DFT results

GGA-PBE gives ZrSn2HfO8 (#82) (remark: doubtful) a hole effective mass (harmonic mean over directions) of 2.250 m₀. optB88-vdW gives ditantalum hydride (#12) (fixed V2H cell) an electronic density of states near the Fermi level (within about 0.2 eV) of 0.391 states/eV per atom and a mean magnitude of the group velocity on the Fermi surface of 6.841 10⁵ m/s. r²SCAN gives 2H-aluminum nitride a ΘD (elastic) of 967.7 K. Experiment gives AlN (P63mc) a Debye temperature of 1150 K (298 K). rev-vdW-DF2 predicts that Au2In (#194) has a mean atomic volume of 19.2 A^3/atom. PBE+D3(BJ) predicts that ordered Ge1.5Si1.5N4 (#5) (+2.4% uniaxial strain parallel to [001]) has a computed band gap of 3.11 eV. GGA-PBE predicts that CaPbSn2O6 (#38) (P = 4 GPa) has a maximum first-shell Pb–neighbour separation r_max of 2.686 Å and a volume change of -2.998 %. GGA-PBEsol predicts that zinc germanium nitride (#156) has a softest optical mode frequency at q = 0 (negative if unstable) of 115.2 1/cm. GGA-PBE gives SnSi2Ge3 (#119) ((001) plane strained biaxially by -1.5%) (remark: doubtful) a strain energy Es of 4.234 meV/atom. LDA gives Pt3SeS5 (#156) ((0001) plane strained biaxially by -1.5%) (remark: doubtful) a computed Eg (direct) of 0.620 eV. Tersoff (force field) gives ordered Ge0.25Si0.75 (#115) (under biaxial strain of +3% in the (100) plane, other dimensions fixed) (remark: without LO-TO splitting) a highest phonon wavenumber at q = 0 (without LO–TO splitting) of 484 1/cm. When Ge0.25Si0.75 (diamond-type random alloy, Fd-3m) is measured, the highest zone-centre phonon is 502 cm⁻¹ (film, 300 K, Raman scattering). vdW-DF-cx gives VPtTe4 (#10) a magnetic moment per atom of 0.27 μB per atom. LDA predicts that Au4Cu2Pd3Sb3 (#156) (remark: doubtful: it includes the strain energy of another functional's geometry) has an E_f of 0.16 eV/atom. LDA predicts that Ca2AgAuP2 (#187) (remark: doubtful) has an electronic density of states near the Fermi level (within about 0.2 eV) of 0.044 states/eV per atom. PBE+D3(BJ) predicts that zirconium ditelluride (#164) has a unit cell dimension a of 3.877 Å, a unit cell dimension c of 6.541 Å, a calculated density of 6.756 g/cm3, an average nearest-neighbor distance of 2.887 Å, a shortest Zr–neighbor distance in the first coordination shell of 2.887 Å and a maximum first-shell Zr–neighbour separation r_max of 2.887 Å. Measurements on it find a = 3.95 Å (CdI2 type) and a density of 6.38 g/cm³. GGA-PBEsol predicts that FeCoPtNi (#47) has an electronic density of states near the Fermi level (within about 0.2 eV) of 0.730 states/eV per atom, a mean magnitude of the group velocity on the Fermi surface of 3.666 10⁵ m/s, an electron spin polarization in an energy window around EF of -39.65 % and a largest single-site spin moment (m_max) of 2.847 μ_B. LDA+U gives cubic lead titanate (initialized in Pm-3m symmetry) a computed Eg (direct) of 1.949 eV.